| Compound | Symmetry | Case | Theory | Remark | Result | observed |
|---|---|---|---|---|---|---|
| GaSbO4 | I41md | - | HSE | - | calculated direct band gap 2.91 eV; calculated Eg (with SOC) 2.91 eV | - |
| Zn2As2O7 | Fdd2 | - | HSE | - | calculated direct band gap 4.47 eV; calculated Eg (with SOC) 4.39 eV | - |
| Ba2P2S6 | P-1 | nonmagnetic calculation | r²SCAN+rVV10 | - | calculated direct band gap 3.15 eV | Ba2P2S6 (P21/c): band gap 4.3 eV (powder, 295 K, UV-vis diffuse reflectance) |
| InPaN2 | R-3m | - | HSE | - | calculated direct band gap 1.65 eV; calculated Eg (with SOC) 1.26 eV | - |
| La2TaO5(OH) | P21/c | - | HSE | - | calculated direct band gap 5.69 eV; calculated Eg (with SOC) 5.68 eV; D_calc 7.51 g/cm³; signed distance to the hull of all other phases (positive above) -1 meV atom⁻¹ | - |
| PmCrO3 | Pnma | - | HSE | 4f levels left out | calculated direct band gap 4.49 eV | - |
| Ag2CuAsS4 | I-42m | - | HSE | - | calculated direct band gap 1.29 eV; calculated Eg (with SOC) 1.27 eV; D_calc 4.69 g/cm³; signed distance to the hull of all other phases (positive above) 37 meV atom⁻¹ | - |
| VO | Pmmn | - | HSE | - | calculated direct band gap 3.59 eV; D_calc 5.64 g/cm³; signed distance to the hull of all other phases (positive above) -39 meV atom⁻¹ | VO (Fm-3m): density 5.76 g/cm³ (288 to 298 K) |
| KSrPtRuO6 | P21/m | - | HSE | - | calculated direct band gap 2.44 eV | - |
| ordered LiIn0.5Al0.5Te0.5Se1.5 | Pc | - | HSE | - | calculated direct band gap 2.87 eV | - |
| LiAgGa2O4 | Pc | - | HSE | - | calculated direct band gap 2.85 eV; calculated Eg (with SOC) 2.57 eV | - |
| Y2ZrO5 | Pnma | - | HSE | - | calculated direct band gap 4.70 eV | - |
| Ba3Ge4Se | Pnma | - | HSE | - | calculated direct band gap 1.67 eV; calculated Eg (with SOC) 1.51 eV | - |
| PbNiO3 | P63/mmc | - | r²SCAN+U | - | calculated direct band gap 1.29 eV | - |
| Rb2BeSiTe2Se2 | Fdd2 | - | HSE | - | calculated direct band gap 2.65 eV | - |
| KInO2 | R-3m | - | r²SCANh | - | calculated direct band gap 3.81 eV; calculated Eg (with SOC) 3.68 eV; D_calc 5.38 g/cm³ | - |
| Lu4Hf3O12 | P-1 | - | HSE | - | calculated direct band gap 6.14 eV; calculated Eg (with SOC) 6.12 eV | - |
| Tl2ThTe3 | Pnma | - | r²SCAN+rVV10 | - | calculated direct band gap 1.23 eV | - |
| UO2Cl2·H2O | P21/m | - | HSE | - | calculated direct band gap 4.26 eV; calculated Eg (with SOC) 3.86 eV | - |
| InTiTaO6 | P312 | - | r²SCAN | - | calculated direct band gap 3.47 eV | - |
| TlCl2 | I41/a | - | HSE | - | calculated direct band gap 3.10 eV; calculated Eg (with SOC) 2.98 eV | - |
| sulvanite-type Cu3TaS4 | P-43m | - | HSE | - | calculated direct band gap 3.44 eV | - |
| KNa2AuO2 | Pnnm | - | HSE | - | calculated direct band gap 3.61 eV; calculated Eg (with SOC) 3.47 eV | - |
| PbSnSeS | Cm | - | HSE | - | calculated direct band gap 1.06 eV | - |
| BaAl2As2 | P21/c | - | HSE | - | calculated direct band gap 1.68 eV; calculated Eg (with SOC) 1.51 eV | - |
| UO2(SeO4) | P21/c | - | HSE | - | calculated direct band gap 4.41 eV; calculated Eg (with SOC) 4.09 eV | - |
| CdS | C2/m | - | HSE | - | calculated direct band gap 2.30 eV | CdS (greenockite, P63mc): band gap 2.4 eV |
| Li5Ba6Cu5CdGe4Si2S24 | P1 | - | r²SCAN | - | calculated direct band gap 1.91 eV | - |
| Cs2Ga2O(BO3)2 | P321 | - | HSE | - | calculated direct band gap 5.54 eV | - |
| Li4P2Se6 | C2/m | - | HSE | - | calculated direct band gap 2.77 eV; calculated Eg (with SOC) 2.65 eV | - |
| La2BiInO7 | P4122 | - | HSEsol | - | calculated direct band gap 2.12 eV; calculated Eg (with SOC) 2.15 eV; D_calc 7.52 g/cm³; signed distance to the hull of all other phases (positive above) -25 meV atom⁻¹ | - |
| cubic YOF | F-43m | - | PBE0 | - | calculated direct band gap 8.36 eV; D_calc 5.30 g/cm³; signed distance to the hull of all other phases (positive above) 61 meV atom⁻¹ | YOF (R-3m): band gap 7.2 eV (powder); YOF (phase not stated): density 5.18 g/cm³ |